{"formula": "(001) GeSnO4 surface", "sg": "P21/c", "case": "10.3 Å thin film", "xc": "HSE06@PBE", "calculated minimum direct energy gap [eV]": 2.685}
{"formula": "orthorhombic ZnGeN2", "sg": "Pna21", "case": "(100) surface, 8.2 Å film", "xc": "revPBE+D3(BJ)", "calculated minimum direct energy gap [eV]": 1.221, "experiment": "bulk ZnGeN2 (Pna21): band gap = 3.2 eV"}
{"formula": "WMoSTe3", "sg": "Pmc21", "case": "two-dimensional (2D) nanosheet, 1-layer slab", "xc": "DFT (PBEsol)", "calculated minimum direct energy gap [eV]": 1.119}
{"formula": "(001) alpha-PbO2-type tin(IV) oxide surface", "case": "5.3 Å thin film", "xc": "HSE06@PBE", "calculated minimum direct energy gap [eV]": 2.392, "experiment": "SnO2 (Pbcn): band gap = 3.74 eV (film, optical transmission)"}
{"formula": "2H-WSSe", "case": "two-dimensional (2D) nanosheet, 1-layer slab", "xc": "DFT (PBE)", "calculated minimum direct energy gap [eV]": 1.723, "experiment": "WSSe (alloy, P63/mmc): optical gap = 1.77 eV (1 layer, micro-photoluminescence peak)"}
{"formula": "(110) NbNO surface", "sg": "I41md", "case": "4.2 Å thin film", "xc": "GLLB-SC", "calculated minimum direct energy gap [eV]": 2.656, "experiment": "NbNO (P21/c): optical gap = 2.1 eV (at an unstated temperature, on a film)"}
{"formula": "tin hafnium oxide (SnHfO3)", "sg": "R-3", "case": "two-dimensional (2D) nanosheet, 1-layer slab", "xc": "rev-vdW-DF2", "calculated minimum direct energy gap [eV]": 3.906}
{"formula": "BiSbTe3", "sg": "R-3m", "xc": "optB88-vdW", "remark": "doubtful: the gap is so narrow that the bands may be crossed or inverted", "calculated minimum direct energy gap [eV]": 0.093}